Simulation summary

VOF3 (space group I4_1/a) by r2SCAN => volume per atom 13 Å³ per atom; vs observed: VOF3 (P21/c): volume 13.02 Å³/atom (183 K, diffraction)